{"formula": "Ca₂GeAs₂", "sg": "Cmc2₁, no. 36", "xc": "rSCAN", "calculated band gap [eV]": 0.30}
{"formula": "YAsTe", "sg": "Pnma, no. 62", "xc": "DFT-PBEsol", "remark": "doubtful", "reflectance at 589 nm [%]": 33.05, "extinction coefficient at 589 nm": 1.525}
{"formula": "Cs2Cu2ZrTe4", "sg": "C222", "case": "-2.25% biaxial strain in the (001) plane", "xc": "WC", "volume [Å³ per atom]": 30.7}
{"formula": "Ag₂CaSi₂", "sg": "I4/mmm, no. 139", "case": "+1.2% biaxial strain in the (100) plane", "xc": "vdW-DF-C09", "volume [Å³ per atom]": 19.1}
{"formula": "Y₂SrS₃", "sg": "P3̄m1, no. 164", "case": "P-3m1 order with 33% unlike pairs", "xc": "WC", "density of states within about 0.4 eV of the Fermi level [states/eV per atom]": 0.340}
{"formula": "AlSnAu₂Y", "sg": "P4/nmm, no. 129", "xc": "SevenNet-l3i5 (machine-learned potential)", "elastic constant C11 [GPa]": 95.34, "elastic constant C12 [GPa]": 95.49, "elastic constant C13 [GPa]": 86.94, "elastic constant C33 [GPa]": 127.7, "elastic constant C44 [GPa]": 16.60}
{"formula": "FeTiO₃", "sg": "R3̄c, no. 167", "xc": "MACE-MPA-0 (machine-learned potential)", "remark": "not the ground state; doubtful: it relaxed to a cell whose proportions differ from the given one's by over 8%; without LO-TO splitting", "highest zone-center phonon frequency [cm⁻¹]": 710, "experiment": "FeTiO3 (ilmenite, R-3): highest zone-centre phonon = 681.7 cm⁻¹ (300 K, Raman spectroscopy)"}
{"formula": "CoRhCaP₂", "sg": "I4̄m2, no. 119", "case": "at 16 GPa", "xc": "DFT-r2SCAN", "lattice constant a [Å]": 3.824, "lattice constant c [Å]": 9.259, "density [g/cm³]": 6.473, "mean distance to the nearest neighbour [Å]": 2.369, "shortest distance from Co to its first shell of neighbours [Å]": 2.266, "longest distance from Co to its first shell of neighbours [Å]": 2.266}
{"formula": "AlInS₃", "sg": "R3c, no. 161", "xc": "WC", "mean electron effective mass [electron masses]": 0.14}
{"formula": "Ti2PdS6", "sg": "P-1", "xc": "HSE06+D3", "remark": "doubtful", "hole mass (harmonic mean over directions) [m_e]": 1.022}
{"formula": "IrGe", "sg": "C2/m, no. 12", "xc": "DFT-PBEsol", "mean distance from the Ir site to its 10 nearest neighbours [Å]": 2.664}
{"formula": "GaSc₅P₆", "sg": "P4/mmm, no. 123", "xc": "DFT-r2SCAN", "formation energy [eV per atom]": -1.36}